First-principles data

Formula, Symmetry, System, Method, Remark, Result, observed
Nb2WS4Se2, -, two-dimensional (2D) nanosheet, HSE06, -, DOS within ~0.4 eV of EF 0.512 states/eV per atom, -
SnGe4Si, "P1, triclinic", "indium replacing tin (next to 2 Ge and 2 Si), substituted fraction x = 1/4", PBEsol, -, DOS within ~0.4 eV of EF 0.159 states/eV per atom, -
ZrAg2In, "P4mm, tetragonal", -, r2SCAN, -, lattice parameter a 3.209 Å; c-axis length 7.637 Å, -
Pt2ZnSi2, "C2/m, monoclinic", "(110) facet, thickness t = 8.2 Å", HSE06, -, DOS within ~0.2 eV of EF 0.185 states/eV per atom, -
Cs2PbF6, "P-3m1, trigonal", -, HSE06, -, computed smallest direct gap 5.948 eV, -
Sc5AlN6, "Cmmm, orthorhombic", "(010) facet, thickness t = 13.2 Å", PBEsol, -, CBM depth below vacuum 3.32 eV, -
Hg2Zn4SeTe5, "P3m1, trigonal", "antimony replacing zinc (site 1 of 4), substituted fraction x = 1/12", LDA, doubtful: it includes the strain energy of another functional's geometry, substitution energy 2.33 eV, -
ordered Cd0.25Zn0.75Se, "Cm, monoclinic", -, CAM-B3LYP, -, computed widest band gap in the vicinity of the Fermi level 4.497 eV; computed occupied-unoccupied gap 4.497 eV, "Cd0.25Zn0.75Se (alloy, F-43m): band gap = 2.46 eV (film, 15 K, photoluminescence)"
KHO, "P21/c, monoclinic", "(010) facet, thickness t = 5.9 Å", optB88-vdW, doubtful: it includes the strain energy of another functional's geometry, surface energy γ 0.54 J/m^2, -
Cu2ZrS3, "C2/m, monoclinic", "(100) facet, thickness t = 9.1 Å", WC, -, computed band gap Eg 1.03 eV, -
TaNbV10, C2/m, -, PET-OMAD-S (machine-learned potential), -, E_f 0.03 eV atom⁻¹, -
CaPd4Al6, P-6m2, "neutral Al vacancy (11-fold site), 33-atom cell", HSE06, -, DOS within ~0.4 eV of EF 0.315 states/eV per atom, -
Ba8CuGa2, "C2/m, monoclinic", "potassium replacing barium (next to 1 Cu and 3 Ga), 12.5% K doping", BEEF-vdW, -, DOS within ~0.4 eV of EF 1.094 states/eV per atom, -
Ta2NbMo3Co15Pt3, P1, -, r2SCAN, doubtful, mixing energy relative to TaMoCo5Pt and NbMoCo5Pt in the P1 structure 0.223 meV/atom, -
Sc2NiIn2Sn4, "Cmmm, orthorhombic", "(100) facet, thickness t = 8.5 Å", N12, -, WF 3.85 eV, -
MgHg2Zn3Te6, P3m1, "In substituting for Hg (site 2 of 2), 1 in 8", r2SCAN+D3(BJ)-ATM, doubtful, substitution energy 0.24 eV, -
YCo2BGe, "I4mm, tetragonal", -, optB88-vdW, -, DOS within ~0.2 eV of EF 0.504 states/eV per atom, -
Al3BNP3, "Cm, monoclinic", "(010) facet, thickness t = 8.7 Å", HSE12, -, computed smallest direct gap 1.766 eV, -
Mn4AlGe, "Pmc21, orthorhombic", "zinc replacing aluminum, substituted fraction x = 1/4", r2SCAN, doubtful: the result may have an error that comes from the set-up or the analysis, mean dopant-site bond length (CN = 12) 2.725 Å, -
In3AlP4, R-3m, "(11-20) surface, 3.8 Å film", HSE06, -, ionization potential 4.97 eV, -
wurtzite-stannite Cu2ZnGeS4, "Pmn21, orthorhombic", "arsenic replacing sulfur (site 1 of 3), substituted fraction x = 1/16", PBEsol, -, substitution energy 1.50 eV, -
In2SnGeO7, "Cm, monoclinic", -, r2SCAN, -, harmonic mean of the directional hole effective masses 2.016 m0; mixing energy relative to In2Ge2O7 and In2Sn2O7 in the C2/m structure -8.318 meV/atom, -
Y6C2PS3, "C2/m, monoclinic", -, r2SCAN, -, V/N 20.1 Å^3/atom, -
ZrCl4, "P2/c, monoclinic", -, r2SCAN+D3(BJ), -, mean Zr–neighbor distance (6 nearest neighbors) 2.498 Å, -